ZnP (P-1) by mBEEF (remark: doubtful: the gap is so narrow that the bands may be crossed or inverted) → computed minimum direct band gap 0.107 eV
orthorhombic SrMgZn2F8 (No. 65), under biaxial strain of +1.6% in the (001) plane by DFT (LDA) → computed minimum direct band gap 4.605 eV
monoclinic Sr2SnO4 (distrontium stannate) (No. 11), external pressure of 4 GPa by DFT-r2SCAN → computed minimum direct band gap 3.251 eV; vs experiment: Sr2SnO4 (Cmce) at ambient pressure: optical gap 4.6 eV (roughly, at an unstated temperature, by optical absorption)
AgCuAl2Te4 (I-4), +1% biaxial strain in the (100) plane by DFT-r2SCAN → computed minimum direct band gap 1.528 eV
tetragonal Sc2GaN3 (No. 139) by GLLB-SC → computed minimum direct band gap 1.997 eV
monoclinic WAlO4 (No. 12), under biaxial strain of +0.5% in the (010) plane by DFT-PBEsol → computed minimum direct band gap 1.105 eV
Cs3KMoWO8 (P3m1) by DFT-HSE06 → computed minimum direct band gap 6.410 eV
orthorhombic Pb2MgSe2Te (No. 71) by DFT-HSE06 → computed minimum direct band gap 1.783 eV
rhombohedral Pb4SSeTe2 (No. 160), external pressure of 3 GPa by WC → computed minimum direct band gap 0.377 eV
tetragonal In3Ga2Al2As7 (No. 119) by vdW-DF-cx → computed minimum direct band gap 0.265 eV
orthorhombic dicadmium stannate, +2.4% shear, axes [001] and [010] by DFT (LDA) → computed minimum direct band gap 0.521 eV
cubic GaAl3As4 (No. 215) by DFT-PBEsol → computed minimum direct band gap 1.217 eV; vs experiment: Ga0.25Al0.75As (alloy, F-43m): smallest direct gap 2.42 eV (300 K, Schottky barrier photoresponse)
Hg2Zn3S2Te3 (Imm2) by HISS → computed minimum direct band gap 1.060 eV
tetragonal Ag2MgGeTe4 (No. 82) by DFT-HSE06 → computed minimum direct band gap 1.154 eV, hole conductivity effective mass (directional harmonic mean) 0.264 m_0
orthorhombic KCuO2 (potassium cuprate(III)) (No. 63) by PBEsol+D3(BJ) → computed minimum direct band gap 1.079 eV
hexagonal FrLuTe2 (No. 194) by SCAN → computed minimum direct band gap 1.933 eV
stannite Ag2CdSnSe4, under biaxial strain of +4.5% in the (110) plane by DFT-HSE06 → computed minimum direct band gap 0.577 eV, total energy per atom referenced to zero strain 25.54 meV atom⁻¹, average in-plane stress (tensile positive) 3.216 GPa
trigonal Hf2PtS6 (No. 164), -1% [11-20] uniaxial strain by HSE06+D3 → computed minimum direct band gap 2.273 eV, total energy per atom referenced to zero strain 1.105 meV atom⁻¹, uniaxial tensile stress (negative in compression) -1.583 GPa
rhombohedral Mg2SeTe (No. 166), under biaxial strain of -2.4% in the (0001) plane by HSEsol → computed minimum direct band gap 2.016 eV
PtZnF4 (I-4), on the lattice of PdZnF4 by CAM-B3LYP (remark: doubtful: it relaxed to a cell whose proportions differ from the given one's by over 8%) → computed minimum direct band gap 7.383 eV
rhombohedral GeHfO3 (No. 160) by TASK → computed minimum direct band gap 5.115 eV
InAl2P2Sb (Cm), -1.2% uniaxial strain along [100] by SOGGA11-X → computed minimum direct band gap 3.463 eV
tetragonal BePbZn2S4 (No. 121) by DFT-HSE06 → computed minimum direct band gap 2.847 eV
cubic CaAgAs (No. 216), fixed CaAgSb cell by M05-2X → computed minimum direct band gap 2.124 eV
rhombohedral LuTl2InCl6 (No. 146) by mBEEF → computed minimum direct band gap 3.976 eV
Sr6Se3TeS2 (C2/m), on the lattice of Ba6Se3TeS2 by DFT (LDA) → computed minimum direct band gap 1.988 eV
tetragonal LaNbS4 (No. 88) by evGW@r2SCAN → computed minimum direct band gap 2.886 eV
hexagonal ThTlInF6 (No. 174), under biaxial strain of -1.5% in the (0001) plane by DFT-PBEsol → computed minimum direct band gap 2.457 eV
monoclinic In4Se5S (No. 6), fixed Sc4Se5S cell by DFT-HSE06 → computed minimum direct band gap 1.307 eV
2H-tungsten(IV) selenide by r2SCAN+D3(BJ)-ATM → computed minimum direct band gap 1.604 eV; vs experiment: smallest direct gap 1.62 eV (300 K, piezoreflectance)
monoclinic Sn2GeSi (No. 5) by HSEsol → computed minimum direct band gap 0.516 eV
CO2 (Pnma), at 1 GPa by HSE06+D3 → computed minimum direct band gap 8.544 eV